DFT results

At the DFT-PBEsol level, TlSe-type thallium indium ditelluride shows a volume per atom of 31.5 Å³ per atom. When TlInTe2 (I4/mcm) is measured, the volume is 32.28 Å³/atom (diffraction).
At the CHGNet 0.3.0 (machine-learned potential) level, 3C-silicon carbide (under uniaxial strain of +4.5% in the [111] direction) shows a volume per atom of 10.7 Å³ per atom. Experimentally, unstrained SiC (F-43m) has a volume of 10.35 Å³/atom (diffraction).
At the DFT-PBEsol level, CsCl-type RuSi in Pm-3m shows a volume per atom of 12.3 Å³ per atom.
At the MACE-MPA-0 (machine-learned potential) level, YCu in Pm-3m shows a volume per atom of 21.3 Å³ per atom.
According to PBE+D3(BJ), CdZnSe2 in P-4m2, No. 115 (under uniaxial strain of -2% in the [001] direction) has a volume per atom of 25.3 Å³ per atom.
At the DFT (r2SCAN) level, Ti (titanium) in Fm-3m, No. 225 shows a volume per atom of 17.3 Å³ per atom. Experiment gives Ti (P63/mmc) a volume of 17.66 Å³/atom (diffraction).
At the DFT (r2SCAN) level, L12 LaPd3 shows a volume per atom of 18.5 Å³ per atom. As measured, it has a volume of 18.89 Å³/atom (diffraction).
According to PET-OMAD-S (machine-learned potential), In2AlP3 in I-4m2, No. 119 has a volume per atom of 23.6 Å³ per atom.
At the MACE-MPA-0 (machine-learned potential) level, A15 V3Au in Pm-3n, No. 223 shows a volume per atom of 14.6 Å³ per atom. Measurements on V3Au (Pm-3m) find a volume of 15.57 Å³/atom (diffraction).
At the PET-OMAD-S (machine-learned potential) level, AgAl3 in R-3m, No. 166 shows a volume per atom of 16.2 Å³ per atom.
At the DFT-PBE level, delta′-LiAl3 shows a volume per atom of 16.3 Å³ per atom.
According to DFT (r2SCAN), rock-salt lanthanum monosulfide (biaxially strained by +2% in the (001) plane) has a volume per atom of 26.4 Å³ per atom. When unstrained LaS (Fm-3m) is measured, the volume is 24.24 Å³/atom (diffraction).
At the DFT-PBEsol level, KYS2 in R-3m, No. 166 shows a volume per atom of 25.1 Å³ per atom. When KYS2 (R-3m) is measured, the volume is 25.54 Å³/atom (293 K, diffraction).
According to DFT (r2SCAN), galena (lead sulfide) (1 GPa) has a volume per atom of 26.2 Å³ per atom. In the lab, PbS (Fm-3m) at ambient pressure shows a volume of 25.86 Å³/atom (120 K, diffraction).
At the PBE+rVV10L level, TaMoN2 in Pmm2 shows a volume per atom of 10.5 Å³ per atom.
At the DFT-PBEsol level, YLi2B2C in I4/mmm shows a volume per atom of 12.5 Å³ per atom.
At the GFN1-xTB (tight binding) level, zinc-blende SiGe in F-43m, No. 216 shows a volume per atom of 23.1 Å³ per atom.
At the DFT-PBEsol level, CsCl-type TaW shows a volume per atom of 16.5 Å³ per atom.
At the DFT (LDA) level, Ga2AlP2Sb in P3m1 shows a volume per atom of 22.2 Å³ per atom.
According to MACE-MPA-0 (machine-learned potential), gamma-titanium aluminide (10 GPa) has a volume per atom of 15.1 Å³ per atom.
At the LAK level, antifluorite magnesium stannide in Fm-3m, No. 225 (1 GPa) shows a volume per atom of 26.0 Å³ per atom. Experiment gives Mg2Sn (Fm-3m) at ambient pressure a volume of 25.80 Å³/atom (diffraction).
According to DFT-PBEsol, MgLi2In in Fm-3m, No. 225 has a volume per atom of 18.2 Å³ per atom.
At the GFN1-xTB (tight binding) level, α-tin in Fd-3m, No. 227 (under uniaxial strain of -0.8% in the [110] direction) shows a volume per atom of 34.3 Å³ per atom. Experimentally, unstrained Sn (Fd-3m) has a volume of 34.19 Å³/atom (diffraction).
According to DFT-PBE, Pt2CuAl in P3m1, No. 156 has a volume per atom of 14.5 Å³ per atom.
At the DFT (r2SCAN) level, Ga2AlNAs2 in I-4m2, No. 119 shows a volume per atom of 18.5 Å³ per atom.
According to rigid-ion Morse (force field), MgZn2O3 in I-4m2, No. 119 (biaxially strained by +1% in the (100) plane) has a volume per atom of 11.9 Å³ per atom.
According to DFT-PBEsol, NaInSe2 in R-3m, No. 166 (biaxially strained by -1.2% in the (0001) plane) has a volume per atom of 23.3 Å³ per atom. In experiments on unstrained NaInSe2 (R-3m), the volume is 23.79 Å³/atom (diffraction).
According to PBE+D3(BJ), B1 rubidium iodide has a volume per atom of 49.1 Å³ per atom. In experiments on it, the volume is 49.21 Å³/atom (diffraction).
At the DFT (LDA) level, hexagonal vanadium diboride shows a volume per atom of 7.5 Å³ per atom. In the lab, it shows a volume of 7.82 Å³/atom (diffraction).
According to AM05, InAlN2 in P3m1 (-1.6% biaxial strain in the (0001) plane) has a volume per atom of 12.7 Å³ per atom.
According to DFT (r2SCAN), face-centered cubic platinum (6 GPa) has a volume per atom of 15.0 Å³ per atom. Measurements on Pt (Fm-3m) at ambient pressure find a volume of 15.09 Å³/atom (diffraction).
At the DFT-PBE level, bcc tantalum (4 GPa) shows a volume per atom of 18.0 Å³ per atom. As measured, Ta (Im-3m) at ambient pressure has a volume of 18.06 Å³/atom (diffraction).